Na6PoO6 [R-3, rhombohedral] / r2SCAN meta-GGA / volume 13.6 Å³ per atom
CeTiF6 [Immm, orthorhombic] / r²SCAN+U / volume 19.7 Å³ per atom
SbSAt [Pnma] / r²SCAN+rVV10 / volume 31.3 Å³ per atom
CrCo2Os [Cmcm, orthorhombic] / r2SCAN meta-GGA / volume 11.9 Å³ per atom
NaHg2I5 [P1, triclinic] / r²SCAN+rVV10 / volume 39.6 Å³ per atom
BaCaBiI [R-3m, rhombohedral] / r²SCAN+rVV10 / volume 42.9 Å³ per atom
Ni9Ga2S2 [I-4m2] / r2SCAN meta-GGA / volume 12.0 Å³ per atom
Mg7In2 [P-31m, trigonal] / r2SCAN meta-GGA / volume 22.8 Å³ per atom
TiTa5Mn4 [P4/mmm] / r2SCAN meta-GGA / volume 14.8 Å³ per atom
HfRh2Zn [P4/mmm, tetragonal] / r2SCAN meta-GGA / volume 15.0 Å³ per atom
Ca2RuIrSi2 [P-4m2, tetragonal] / r2SCAN meta-GGA / volume 19.8 Å³ per atom
orthorhombic BaGe2 / r2SCAN meta-GGA / volume 30.6 Å³ per atom [measured: BaGe2 (I41/amd): volume 27.76 Å³/atom (diffraction)]